In the lab, CsLiMoO4 (F-43m) shows an optical gap of 4.2 eV (single crystal, optical absorption edge). Calculations on cesium lithium molybdate in Cc with r2SCANh yield a theoretical band gap of 5.91 eV.
Calculations on Cu2MnVS4 in P-42m with r²SCAN yield a theoretical band gap of 0.42 eV.
With r2SCAN+D4, we obtain for SbAsF8 in P1 a theoretical band gap of 5.03 eV.
With r²SCAN, we obtain for GdRh2Si in R-3m a theoretical band gap of 0.00 eV.
Calculations on lithium aluminum disulfide in I-42d (start: HSE06) with GW (G0W0@HSE06) yield a theoretical band gap of 5.73 eV.
Calculations on monocarboaluminate (Ca4Al2(CO3)(OH)12·5H2O) with HSE06 yield a theoretical band gap of 6.50 eV.
As measured, AgAsSe2 (rocksalt (B1), Fm-3m) has a band gap of 0.9 eV. Calculations on AgAsSe2 in Cc with HSE06 yield a theoretical band gap of 0.59 eV.
Measurements on Tl3SbS3 (R3m) find a band gap of 1.8 eV. Calculations on Tl3SbS3 in R3m with DD-RSH-CAM with spin-orbit coupling yield a theoretical band gap of 1.65 eV.
Calculations on NaCrBr3 in P21/c with r2SCAN+rVV10 yield a theoretical band gap of 0.17 eV.
Experiment gives LaWN3 (R3c) a band gap of 1.2 eV (powder). With DD-r2SCANH with spin-orbit coupling, we obtain for lanthanum tungsten nitride in R3c a theoretical band gap of 1.85 eV.
Calculations on KMgP in P4/nmm with r²SCAN yield a theoretical band gap of 2.31 eV.
Calculations on TlPd2Se3 in P-3m1 with optB86b-vdW yield a theoretical band gap of 0.00 eV.